Crystal	Space group	Case	Method	Remark	Atomic volume [Å³ per atom]	lab value
Mo5Nb3	Imm2, No. 44	-	PET-OMAD-S (machine-learned potential)	-	16	-
In2BSbAs2	Imm2, No. 44	+0.5% uniaxial deformation along [100]	DFT (PBEsol)	-	25	-
AgCuSc2O4	C2/m, No. 12	-	PET-MAD-S 1.6 (machine-learned potential)	-	13	-
In3B3As4Sb2	P3m1	-	DFT (PBEsol)	-	22	-
C14 YOs2	P63/mmc	-	DFT (PBEsol)	-	18	-
Ag4Au5Sb	P3m1, No. 156	at 8 GPa	PET-OMat-S (machine-learned potential)	-	20	-
Al2In3As3Sb2	Imm2, No. 44	-	DFT (PBEsol)	-	28	-
C2H8ClN5O	P-1, No. 2	at 6 GPa	r2SCAN+D3(BJ)	doubtful: the cell isn't fully relaxed	8	C2H8ClN5O (P-1) at ambient pressure: volume 9.67 Å³/atom (120 K, diffraction)
SnIrRuMg	F-43m, No. 216	-	hybrid DFT (HSE06)	-	15	-
Ag9Zn	Pmmm	-	PET-MAD-S 1.6 (machine-learned potential)	-	17	-
GaAl2Pt3Zr3	Amm2, No. 38	-	DFT (r2SCAN)	doubtful: it relaxed to a cell whose proportions differ from the given one's by over 8%	18	-
LiAu6Fe2	C2/m, No. 12	-	MACE-MPA-0 (machine-learned potential)	-	16	-
BiTi2Sc2Sb	I4mm, No. 107	-	hybrid DFT (HSE06)	-	21	-
PtZr3Hf3Sb2	P-62m, No. 189	-	DFT (r2SCAN)	-	22	-
Ni5RhWTa	Amm2, No. 38	-	DFT (PBEsol)	-	12	-
AgZn2Au	P4/mmm, No. 123	-	SCAN	-	15	AgZn2Au (Fm-3m): volume 15.60 Å³/atom (diffraction)